MACE-MPA-0 (machine-learned potential) run on potassium lutetium sulfide (R-3m, rhombohedral), external pressure of 2 GPa finished: atomic volume = 24.1 Å³/atom; vs expt.: KLuS2 (R-3m) at ambient pressure: volume = 24.61 Å³/atom (301 K, diffraction)
PBEsol run on Cu2NiPt (Cm, monoclinic) finished: density of states N(E) averaged over approximately EF ± 0.2 eV = 0.909 states/eV per atom, Fermi-surface average of vF = 2.692 10⁵ m/s, maximum spin magnetic moment on a single atom = 0.170 μB
PBEsol run on GaB2PAs2 (P3m1, trigonal) finished: elastic tensor component C33 = 262.9 GPa, elastic tensor component C44 = 59.06 GPa, Poisson's ratio νH in the Hill approximation = 0.252, hardness (Vickers, empirical estimate) = 9.743 GPa, polycrystalline longitudinal elastic wave velocity vl = 6.341 km/s, S-wave velocity of the polycrystalline material = 3.653 km/s
LDA (VWN) run on strontium aluminum niobate (P4/mmm, tetragonal), -3% (100) biaxial strain finished: calculated minimum direct energy gap = 0.882 eV
PET-OMAD-S (machine-learned potential) run on NbTiHf2N4 (R3m, rhombohedral) finished: lowest Γ-point phonon frequency excluding acoustic modes (imaginary reported as negative) = 103.8 cm^-1
PW91 run on Ge3TiO8 (Immm, orthorhombic) finished: calculated minimum direct energy gap = 1.733 eV
r2SCAN run on ceria (P4_2/mnm, tetragonal) (remark: doubtful: it includes the strain energy of another functional's geometry) finished: energy relative to the fluorite phase = 166.6 meV atom⁻¹
PBE run on zinc sulfide (R3m, rhombohedral), shear strain of +1.5% between the [11-20] and [0001] directions finished: electron band mass = 0.17 m₀; vs expt.: unstrained ZnS (phase not stated): electron mass = 0.27 m_e (300 K, zincblende and wurtzite not distinguished)
LDA run on indium phosphide (R-3m, rhombohedral), external pressure of 12 GPa finished: lattice parameter a = 3.900 Å, lattice parameter c = 19.78 Å, mass per unit volume = 5.575 g/cc, average nearest-neighbor distance = 2.281 Å, average nearest-neighbor distance at the 4-coordinate In site = 2.479 Å; vs expt.: InP (sphalerite, F-43m) at ambient pressure: density = 4791 kg/m³
r2SCAN run on zirconium nitride (P6_3/mmc, hexagonal) finished: density of states N(E) averaged over approximately EF ± 0.2 eV = 0.261 states/eV per atom
PBE run on Ga2Cu9Au (P3m1, trigonal), +0.8% (0001) biaxial strain finished: calculated band-gap energy = 0.00 eV
MACE-MPA-0 (machine-learned potential) run on Al2GeSiO7 (Cm, monoclinic) finished: formation energy per atom = -2.71 eV/atom
rSCAN run on lonsdaleite (carbon) (P6_3/mmc, hexagonal), +2% (0001) biaxial strain finished: atomic volume = 5.8 Å³/atom; vs expt.: unstrained C (P63/mmc): volume = 5.66 Å³/atom (diffraction)
MACE-MPA-0 (machine-learned potential) run on Ga2In2AsSb3 (Pm) (remark: without LO-TO splitting) finished: highest optical phonon frequency at Γ = 214 cm^-1
r²SCAN+D4 run on Tl2Te5 (I4/m, tetragonal) finished: atomic volume = 35.5 Å³/atom
r²SCANh run on Sr3SiSe (P3m1, trigonal), external pressure of 1 GPa finished: calculated minimum direct energy gap = 1.288 eV